Computed values

tetragonal MgLa2SiO6 [I4/m], +2.4% biaxial strain in the (001) plane by PBEsol+D3(BJ) -> calculated Eg 3.64 eV
hexagonal Zn3Si [P6_3/mmc] by HSE12s (remark: without LO-TO splitting) -> maximum zone-center phonon frequency (no LO-TO splitting) 270 cm^-1
rhombohedral Hf2V3Pt [R-3m], +0.75% uniaxial strain along [0001] by HSEsol+SOC -> DOS near EF (about ±0.2 eV) 0.579 states/eV per atom, energy relative to the unstrained structure 0.660 meV atom⁻¹, uniaxial tensile stress (negative in compression) 1.961 GPa
In6PSb5 [C222], +4.5% shear strain between [100] and [010] by PBEsol -> lowest q = 0 optical phonon frequency ν_opt (minus sign if imaginary) 36.33 cm^-1
trigonal CsIrSe2 [P-3m1] by r2SCAN -> average electron effective mass 0.43 m_e
tetragonal SrGe2Bi [P4/mmm] by r2SCAN (remark: without LO-TO splitting) -> maximum zone-center phonon frequency (no LO-TO splitting) 159 cm^-1
tetragonal KLiCdS2 [I-4m2] by PBEsol -> εs 13.0
VNiGa2 [P4/mmm] by r2SCAN -> DOS near EF (about ±0.2 eV) 0.498 states/eV per atom, mean Fermi velocity ⟨vF⟩ 3.692 10⁵ m/s, direction-averaged Drude plasma frequency 4.206 eV, Drude plasma frequency for light polarized in the basal plane 4.038 eV, Drude ħω_p (c-axis component) 4.522 eV, direction-averaged ρλ 12.09 10⁻¹⁶ Ω m²
orthorhombic LaNbO4 [Cmc2_1] by HSEsol -> calculated Eg 4.38 eV; vs measured: LaNbO4 (monoclinic fergusonite, C2/c): band gap = 4.35 eV (powder, UV-vis diffuse reflectance)
tetragonal AgBiOTe [P4/nmm], +2.25% shear strain between [001] and [110] by PBEsol -> lowest q = 0 optical phonon frequency ν_opt (minus sign if imaginary) 41.39 cm^-1
tetragonal AgCu2AsTe4 [I-42m] by PBEsol -> ΔHf 0.02 eV atom⁻¹
tetragonal Ba2CaAl [P4mm], on the lattice of Sr2CaAl by PBEsol -> calculated Eg 0.00 eV
orthorhombic IrPb [Cmcm] by HISS -> calculated Eg 0.00 eV
YRh2Zn3 [P6/mmm] by SOGGA -> DOS near EF (about ±0.2 eV) 0.596 states/eV per atom
cubic Cu3As [Pm-3m] by HSE06 -> V/N 24.2 Å^3/atom; vs measured: Cu3As (P-3c1): volume = 13.48 Å³/atom (diffraction)
Zn3STe2 [Cc] by PBEsol -> calculated Eg 1.26 eV